First-principles data

- CaAc2GeO6 [R-3]: HSE06 hybrid DFT calculated minimum direct band gap 6.34 eV, ρ 8.11 g/cm³, energy relative to competing phases 51 meV atom⁻¹
- molybdenum trichloride [No. 189]: r²SCAN+rVV10 calculated minimum direct band gap 1.97 eV
- cadmium indium selenide [No. 121]: HSE06 hybrid DFT calculated minimum direct band gap 1.73 eV [experiment: CdIn2Se4 (β): smallest direct gap = 1.49 eV (300 K, unpolarized, absorption)]
- Cs7Fe2F11 [I4/mmm]: r²SCAN+U calculated minimum direct band gap 3.37 eV
- AuHg2ITe2 [No. 5]: HSE06 hybrid DFT calculated minimum direct band gap 2.26 eV
- cobalt(III) oxyhydroxide [No. 31], ISPIN = 1: r2SCAN meta-GGA calculated minimum direct band gap 1.58 eV
- Cs2Pt3S4 [No. 69]: HSE06 hybrid DFT calculated minimum direct band gap 2.84 eV, ρ 6.46 g/cm³, energy relative to competing phases -63 meV atom⁻¹
- MgF2·4H2O [No. 87]: r²SCAN+D3 calculated minimum direct band gap 5.86 eV
- Cl2Hg3O2 [No. 14]: HSE06 hybrid DFT calculated minimum direct band gap 1.34 eV
- Gd4O5Se [P-3m1]: DFT (PBE) calculated minimum direct band gap 1.65 eV
- F4IRb [No. 140]: HSE06 hybrid DFT calculated minimum direct band gap 4.59 eV
- TlLuO2 [P-3m1]: HSE06+D3 calculated minimum direct band gap 2.70 eV, ρ 10.64 g/cm³
- Ac4Bi4CsLaS2 [No. 164]: HSE06 hybrid DFT calculated minimum direct band gap 0.81 eV
- LiN3Sn2 [No. 36]: r2SCAN meta-GGA calculated minimum direct band gap 1.28 eV
- IrOsSiY [No. 216]: HSE06 hybrid DFT calculated minimum direct band gap 0.69 eV
- CaMoO4Sc [No. 74]: HSE06 hybrid DFT calculated minimum direct band gap 2.89 eV, ρ 4.38 g/cm³
- Fe2O5Sr2 [No. 139]: r²SCAN+U calculated minimum direct band gap 1.44 eV [experiment: Fe2O5Sr2 (Ima2): band gap = 2.0 eV (film, optical transmission edge)]
- Ca2H2O [No. 164]: r²SCAN+rVV10 calculated minimum direct band gap 4.14 eV
- CaMg2P2 [No. 164], ISPIN = 1: r2SCAN meta-GGA calculated minimum direct band gap 2.81 eV
- Na2Cu8Se5 [C2]: HSE06 hybrid DFT calculated minimum direct band gap 0.95 eV, ρ 5.78 g/cm³, energy relative to competing phases 36 meV atom⁻¹
- platinum dibromide [No. 12]: HSE06 hybrid DFT calculated minimum direct band gap 2.54 eV
- Co2Cs2O5 [No. 160]: r²SCAN+U calculated minimum direct band gap 1.75 eV
- ClF7Ti2 [No. 8]: r²SCAN+rVV10 calculated minimum direct band gap 3.34 eV
- double perovskite InO6Sr2Ta: r2SCAN meta-GGA calculated minimum direct band gap 4.92 eV [experiment: band gap = 3.84 eV (powder, diffuse reflectance)]
- CaFNa3O8S2 [No. 42]: HSE06 hybrid DFT calculated minimum direct band gap 7.08 eV, ρ 2.65 g/cm³, energy relative to competing phases 41 meV atom⁻¹
- BaInLiSb2 [No. 119]: HSE06 hybrid DFT calculated minimum direct band gap 0.57 eV
- lutetium scandate [No. 73]: HSE06 hybrid DFT calculated minimum direct band gap 5.66 eV, ρ 6.88 g/cm³, energy relative to competing phases 19 meV atom⁻¹
- CoCsFeO4 [No. 17]: r²SCAN+U calculated minimum direct band gap 1.66 eV
- vanadium(III) oxyfluoride [No. 31]: r²SCAN+U calculated minimum direct band gap 0.84 eV
- indium zinc sulfide [No. 82]: HSE06 hybrid DFT calculated minimum direct band gap 2.66 eV [experiment: ZnIn2S4 (hexagonal, P63mc): band gap = 2.4 eV (powder, UV-vis diffuse reflectance)]
- wurtzite cadmium(II) sulfide: r²SCANh calculated minimum direct band gap 2.22 eV, ρ 4.74 g/cm³ [experiment: band gap = 2.42 eV (hexagonal), density = 4.8 g/cm³ (Ag-activated scintillator)]
- Ge2LiNa3O6 [No. 4]: HSE06 hybrid DFT calculated minimum direct band gap 5.13 eV